1. cubic antiperovskite Ca3GeO in Pm-3m, -0.75% uniaxial strain along [001]: PET-OMat-S (machine-learned potential) lowest optical phonon at the zone centre (negative if imaginary) 104.9 cm⁻¹
2. AgCuHgGeS4 in I-4: PET-OMat-S (machine-learned potential) lowest optical phonon at the zone centre (negative if imaginary) 34.78 cm⁻¹, mean lattice thermal conductivity at 300 K 0.997 W/(m K), lattice thermal conductivity across the c axis at 300 K 1.117 W/(m K), lattice thermal conductivity along the c axis at 300 K 0.757 W/(m K), mean lattice thermal conductivity at 300 K with a single isotope of each element 1.000 W/(m K)
3. cubic CTe2 in Pa-3, P = 1.5 GPa: rVV10 lowest optical phonon at the zone centre (negative if imaginary) 22.70 cm⁻¹
4. MgHgO2 in R-3m, +1% uniaxial strain along [1-100]: r²SCAN lowest optical phonon at the zone centre (negative if imaginary) 129.4 cm⁻¹
5. orthorhombic AlLa2Si in Pmc21: MACE-MPA-0 (machine-learned potential) lowest optical phonon at the zone centre (negative if imaginary) 64.26 cm⁻¹
6. monoclinic Cl4NaOV in C2, at the lattice parameters of NaTaOCl4: HSE06+D3(BJ) lowest optical phonon at the zone centre (negative if imaginary) -27.86 cm⁻¹
7. tetragonal AgCuSe4SiZn in I-4, biaxially strained by +1% in the (100) plane: PBEsol lowest optical phonon at the zone centre (negative if imaginary) 45.37 cm⁻¹
8. tetragonal ordered Sc0.5Al0.5N in P4/nmm: PBEsol (remark: doubtful: two programs disagree under PBEsol) lowest optical phonon at the zone centre (negative if imaginary) 164.2 cm⁻¹
9. orthorhombic ordered Ga0.4Al0.6As0.6Sb0.4 in Imm2, biaxially strained by +1.5% in the (001) plane: r²SCAN lowest optical phonon at the zone centre (negative if imaginary) 56.22 cm⁻¹
10. monoclinic KLiS2Sn in C2/m, P = 4 GPa: PBEsol lowest optical phonon at the zone centre (negative if imaginary) 31.85 cm⁻¹
11. monoclinic CoFe2Pd3 in P2/m: PET-OMat-S (machine-learned potential) lowest optical phonon at the zone centre (negative if imaginary) 72.33 cm⁻¹
12. wurtzite CSi, under +4.5% shear between [1-100] and [11-20]: r²SCAN lowest optical phonon at the zone centre (negative if imaginary) 267.4 cm⁻¹, mean electronic relative permittivity 6.609, long-wavelength refractive index (mean over directions) 2.571 [expt.: unstrained CSi (2H, P63mc): refractive index 2.6686 (at 500 nm); unstrained CSi (P63mc): electronic permittivity 6.84 (along c, long-wavelength limit of Cauchy fit to measured indices)]
13. trigonal BrCl2Cs3 in P-3m1: r²SCAN lowest optical phonon at the zone centre (negative if imaginary) 40.88 cm⁻¹
14. monoclinic Ag2Au3 in C2/m, biaxially strained by +2.4% in the (001) plane: SevenNet-l3i5 (machine-learned potential) lowest optical phonon at the zone centre (negative if imaginary) 56.23 cm⁻¹
15. cubic LiPbRhTi in F-43m, P = 10 GPa: r²SCAN lowest optical phonon at the zone centre (negative if imaginary) 183.8 cm⁻¹, mean electronic relative permittivity 20.05, long-wavelength refractive index (mean over directions) 4.477, birefringence (extraordinary less ordinary index) 0.000
16. orthorhombic PtSi, under +6.75% shear between [010] and [100]: PBEsol lowest optical phonon at the zone centre (negative if imaginary) 16.77 cm⁻¹
17. tetragonal InMg5 in P4/mmm: PET-OMAD-S (machine-learned potential) lowest optical phonon at the zone centre (negative if imaginary) 59.41 cm⁻¹
18. rhombohedral LaRhSi2 in R-3m: PET-OMAD-S (machine-learned potential) lowest optical phonon at the zone centre (negative if imaginary) 121.6 cm⁻¹
19. Z-phase CrNTa, biaxially strained by +0.5% in the (100) plane: MACE-MPA-0 (machine-learned potential) lowest optical phonon at the zone centre (negative if imaginary) 74.16 cm⁻¹
20. Pd2InGa in P4/mmm: MACE-MPA-0 (machine-learned potential) lowest optical phonon at the zone centre (negative if imaginary) 62.12 cm⁻¹
21. tetragonal AgCaYZn in P4mm: PET-OMat-S (machine-learned potential) lowest optical phonon at the zone centre (negative if imaginary) 91.57 cm⁻¹
22. rhombohedral ordered InAs0.75Sb0.25 in R3m: r²SCAN lowest optical phonon at the zone centre (negative if imaginary) 31.59 cm⁻¹
23. BGaAl3As5 in Imm2: PBEsol lowest optical phonon at the zone centre (negative if imaginary) 60.51 cm⁻¹
24. cubic Ba2CdIn in Fm-3m, at the lattice parameters of Ba2ZnIn: HSE06 lowest optical phonon at the zone centre (negative if imaginary) 52.45 cm⁻¹
25. isoferroplatinum (FePt3), biaxially strained by -1.6% in the (001) plane: r²SCAN (remark: not the ground state) lowest optical phonon at the zone centre (negative if imaginary) 99.56 cm⁻¹
26. Zr2AlN in R-3m, on the lattice of Zr2InN: SevenNet-0 (machine-learned potential) lowest optical phonon at the zone centre (negative if imaginary) 108.0 cm⁻¹
27. orthorhombic ordered Ba0.5Ca0.5 in Cmmm: LDA lowest optical phonon at the zone centre (negative if imaginary) 49.12 cm⁻¹
28. wurtzite InP, +1.5% axial strain along [1-100] at fixed cross-section: PET-MAD-S 1.6 (machine-learned potential) lowest optical phonon at the zone centre (negative if imaginary) 54.84 cm⁻¹
29. tetragonal AuO4Sr2 in I4/mmm, at the lattice parameters of Sr2CuO4: r²SCAN lowest optical phonon at the zone centre (negative if imaginary) 113.9 cm⁻¹
30. monoclinic Al2TaW in Pm: HSE06 lowest optical phonon at the zone centre (negative if imaginary) 134.6 cm⁻¹
31. triclinic C2INO in P-1: r2SCAN+D3(BJ)-ATM lowest optical phonon at the zone centre (negative if imaginary) 31.28 cm⁻¹, mean electronic relative permittivity 2.815, long-wavelength refractive index (mean over directions) 1.678
32. monoclinic Al2As4Ca3 in C2/c, biaxially strained by +2.4% in the (010) plane: PBEsol lowest optical phonon at the zone centre (negative if imaginary) 56.34 cm⁻¹